Simulation summary

- Pb2SSe (space group P4/nmm), +2.25% shear strain between [100] and [001]: HSE theoretical smallest direct gap 0.756 eV; vs measured: unstrained PbS0.5Se0.5 (alloy, Fm-3m): band gap 0.33 eV (300 K)
- MgSiO3 (space group R3c), +2.4% biaxial strain in the (0001) plane: GW (G0W0 from PBEsol) theoretical smallest direct gap 7.058 eV; vs measured: unstrained MgSiO3 (enstatite, Pbca): band gap 8.8 eV (300 K, normal-incidence specular reflectance)
- triclinic CuH₄CoO₄ (space group #2), under uniaxial strain of +0.8% in the [100] direction: rVV10 longest distance from Cu to its first shell of neighbours 2.028 Å, mean transverse strain -0.273 %
- orthorhombic IrAgCuIn (space group #47): vdW-DF-cx energy of formation 0.07 eV/atom
- As₂S₃, ultrathin sheet, uniaxial strain ε_yy = +2%, y in-plane and ⊥ shortest lattice vector: PBE+D3(BJ) ionization energy 5.61 eV
- Fe2Co5 (space group I4/mmm), -0.5% biaxial strain in the (001) plane: r²SCAN (remark: doubtful) volume 11.1 Å³/atom
- orthorhombic CaHfO₃: DFT-LDA longest distance from Hf to its first shell of neighbours 2.060 Å
- monoclinic CoNi₃Ge₂Si₂ (space group #6), under uniaxial strain of +1.5% in the [010] direction: PET-OMat-S (machine-learned potential) volume 12.8 Å³/atom
- orthorhombic BaSrZr₂O₆ (space group #25), under uniaxial strain of -1.2% in the [001] direction: DFT-LDA lattice constant a 4.134 Å, lattice constant b 8.265 Å, lattice constant c 4.096 Å, density 5.973 g/cm³
- orthorhombic HfZr₂TiO₈ (space group #21), under uniaxial strain of -0.8% in the [001] direction: GGA-PBEsol lattice constant a 5.581 Å, lattice constant b 10.42 Å, lattice constant c 5.520 Å, density 5.553 g/cm³, mean distance to the nearest neighbour 2.003 Å, shortest distance from Zr to its first shell of neighbours 2.029 Å
- cubic Ag₂S (space group #225): GGA-PBE volume 20.2 Å³/atom; vs measured: Ag2S (P21/c): volume 17.97 Å³/atom (diffraction)
- AlYO3 (space group P3m1): PET-OMat-S (machine-learned potential) volume 12.7 Å³/atom; vs measured: AlYO3 (P63/mmc): volume 12.34 Å³/atom (diffraction)
- rhombohedral TiPS₃ (space group #148): PBE+D3(BJ) net moment 0.13 μB/atom
- monoclinic ordered CdSe₀.₅Te₀.₅ (space group #5): PBE+D3 volume 31.7 Å³/atom
- trigonal NiAuAg₂In₂ (space group #156): SevenNet-0 (machine-learned potential) lowest optical phonon at the zone centre (negative if imaginary) 30.28 cm⁻¹
- orthorhombic GeSi₄C₄Sn (space group #44): r²SCAN (remark: doubtful: it includes the strain energy of another functional's geometry) energy of formation 0.20 eV/atom